PBE+SOC run on PtPdGeSi in Pmn21, (100) surface, 5.4 Å film finished: electronic DOS in a window of about ±0.2 eV centered on the Fermi energy = 0.491 states/eV per atom
HSE06@PBE run on InI in Cmcm, (001) surface, 11.7 Å film finished: calculated Eg^dir = 2.323 eV
PET-MAD-S 1.6 (machine-learned potential) run on TiTaAlC in P63mc finished: volume = 13.9 Å³/atom
PBE+D3(BJ) run on wurtzite CdS (10-10) surface in P63mc, 3.6-Å-thick slab finished: surface energy = 0.43 J/m²
HSE run on Ba2ScSbO6 in P4/mmm, neutral interstitial O, supercell of 40 atoms finished: calculated widest band gap in the vicinity of the Fermi level = 2.216 eV, calculated electronic gap between occupied and empty levels = 2.216 eV [experimental value: undoped Ba2ScSbO6 (Fm-3m): band gap 4.2 eV (powder, diffuse reflectance)]
BLYP run on Ga2CO (11-20) surface in P3m1, 10.0-Å-thick slab finished: vacuum work function = 4.58 eV
PET-MAD-S 1.6 (machine-learned potential) run on AlGa5P3As3 in Cm finished: B0 = 72 GPa
GGA-PBE run on ordered W0.5Mo0.5 (100) surface in Cmmm, 6.3-Å-thick slab finished: mean nearest-neighbour distance = 2.612 Å, z_max − z_min of the slab's atomic positions = 4.436 Å, shortest nearest-neighbor distance = 2.608 Å